Computed values

Formula  Symmetry  Case  Method  Remark  Result  experimental value
NbWSe4  #164  point defect Bi(Nb), with 25% bismuth  r2SCAN+rVV10  -  a 3.401 Å; unit-cell edge length c 26.42 Å; average distance from the dopant site to its 6 nearest neighbors 2.887 Å; relative change in mean atomic volume 2.512 %  -
CdZnS2  R3m  -  PBEsol  -  a 3.938 Å; unit-cell edge length c 39.22 Å; density ρ 4.577 g/cc; average nearest-neighbor distance 2.390 Å; shortest interatomic contact 2.315 Å  -
y-Y2Si2O7  -  -  PBEsol  -  a 5.030 Å; b-axis lattice constant 8.034 Å; unit-cell edge length c 7.326 Å  a = 5.036, b = 8.065, c = 7.327 Å (single crystal, single-crystal X-ray diffraction, on the paper's own axes)
Ti3C2Ge  #194  point defect Sn(Ge), with 16.7% tin  PBEsol  -  a 3.073 Å; unit-cell edge length c 17.87 Å; average distance from the dopant site to its 12 nearest neighbors 2.946 Å; relative change in mean atomic volume 1.387 %  -
HfZrVN3  P3m1  -  PBEsol  doubtful  a 3.126 Å; unit-cell edge length c 7.481 Å  -
Ni2SiGe  #26  -  PBEsol  -  a 3.368 Å; b-axis lattice constant 5.660 Å; unit-cell edge length c 5.231 Å; density ρ 7.264 g/cc; average nearest-neighbor distance 2.292 Å; shortest interatomic contact 2.268 Å  -
Mo3Re  #123  point defect Ta(Mo) (next to 8 Mo), with 4.17% tantalum  r2SCAN  -  a 4.445 Å; unit-cell edge length c 3.142 Å; average distance from the dopant site to its 8 nearest neighbors 2.741 Å; relative change in mean atomic volume 0.403 %  -
CuAl2O4  #227  -  PBE  -  a 8.168 Å; density ρ 4.425 g/cc; average nearest-neighbor distance 1.936 Å; average bond length from Cu to its 4 closest atoms 1.976 Å  a = 8.086 Å (cubic spinel, 298 K), density = 4.6 g/cm³ (spinel, X-ray density)
CdHgSeTe  #25  point defect Br(Te), with 12.5% bromine  r2SCAN  -  a 4.528 Å; b-axis lattice constant 4.501 Å; unit-cell edge length c 6.402 Å; average distance from the dopant site to its 4 nearest neighbors 3.043 Å; relative change in mean atomic volume 1.051 %  -
hcp Al  P63/mmc  In substituting for Al, 1 in 48  r2SCAN  -  a 2.825 Å; unit-cell edge length c 4.674 Å; average distance from the dopant site to its 12 nearest neighbors 2.903 Å; relative change in mean atomic volume 1.315 %  -
WN2  #194  -  PBEsol  -  a 2.905 Å; unit-cell edge length c 7.750 Å; density ρ 12.42 g/cc; average nearest-neighbor distance 1.626 Å; shortest interatomic contact 1.397 Å  WN2 (phase not stated): density = 7.7 g/cm³ (298 K)
GeSnPCl  #160  -  PBEsol  -  a 3.916 Å; unit-cell edge length c 20.36 Å; density ρ 4.750 g/cc; average nearest-neighbor distance 2.734 Å; shortest interatomic contact 2.579 Å  -
γ-Si3N4  #227  point defect C(N), with 3.12% carbon  r2SCAN  -  a 7.746 Å; average distance from the dopant site to its 4 nearest neighbors 1.890 Å; relative change in mean atomic volume 0.626 %  -
Li15Si4  #220  point defect As(Si), substituted fraction x = 1/8  PBEsol  -  a 10.58 Å; average distance from the dopant site to its 12 nearest neighbors 2.760 Å; relative change in mean atomic volume -0.130 %  -
In4GaAs5  Cm  -  PBE  -  a 7.467 Å; b-axis lattice constant 21.57 Å; unit-cell edge length c 4.312 Å  -
alpha-quartz SiO2  -  -  r2SCAN  -  a 4.925 Å; unit-cell edge length c 5.423 Å; density ρ 2.627 g/cc; average nearest-neighbor distance 1.612 Å; shortest interatomic contact 1.612 Å  a = 4.921, c = 5.416 Å (diffraction), density = 2.65 g/cm³ (α-quartz (low quartz))